First-principles data

revPBE gives Pd₂TiIn (Fm3̄m) a volume of 17.1 Å³ per atom.
DFT (r2SCAN) gives Y₂Mo₄O₁₅ (P2₁/c) a volume of 15.9 Å³ per atom. In the lab, it shows a volume of 15.79 Å³/atom (293 K, diffraction).
B3LYP predicts that HfAu (P4/nmm) has a volume of 20.2 Å³ per atom.
rVV10 gives Zr₅Ge₃ (P6₃/mcm) a volume of 20.3 Å³ per atom.
BEEF-vdW gives Cu3Au-type CrPt₃ a volume of 15.5 Å³ per atom. In the lab, it shows a volume of 14.52 Å³/atom (diffraction).
HSE06+D3 predicts that LiYbW₂O₈ (P2/c) has a volume of 11.7 Å³ per atom. Measurements on it find a volume of 11.82 Å³/atom (diffraction).
rev-vdW-DF2 gives K₂FeGe₃Se₈ (P2₁) a volume of 28.3 Å³ per atom. Measurements on K2FeGe3Se8 (P21) find a volume of 28.22 Å³/atom (153 K, diffraction).
PET-OMATPES (a learned potential that was trained on r²SCAN), at its own relaxed structure and not DFT's predicts that rocksalt nickel oxide has a volume of 9.2 Å³ per atom. In experiments on it, the volume is 9.08 Å³/atom (diffraction).
r²SCAN+D3 predicts that EuCdGeS₄ (Ama2) has a volume of 23.5 Å³ per atom.
B3LYP gives antifluorite sodium selenide a volume of 26.8 Å³ per atom. In experiments on Na2Se (Fm-3m), the volume is 26.31 Å³/atom (diffraction).
r²SCANh predicts that dreyerite (bismuth vanadate) has a volume of 14.2 Å³ per atom. Measurements on it find a volume of 14.63 Å³/atom (diffraction).
rVV10 predicts that zircon-type gadolinium vanadate has a volume of 14.1 Å³ per atom. As measured, it has a volume of 13.86 Å³/atom (293 K, diffraction).
BEEF-vdW gives Tl2Hg3S4 (C2/c) (remark: it relaxed far from the starting structure) a volume of 31.0 Å³ per atom. In experiments on it, the volume is 25.07 Å³/atom (293 K, diffraction).
DFT (r2SCAN) gives zinc-blende BeSe (F-43m) a volume of 17.2 Å³ per atom.
hybrid DFT (HSE06) gives L10 platinum manganese a volume of 15.1 Å³ per atom. Experiment gives it a volume of 14.66 Å³/atom (diffraction).
DFT (PBE) predicts that δ-TiH2 (Fm-3m) has a volume of 7.2 Å³ per atom. As measured, it has a volume of 7.42 Å³/atom (diffraction).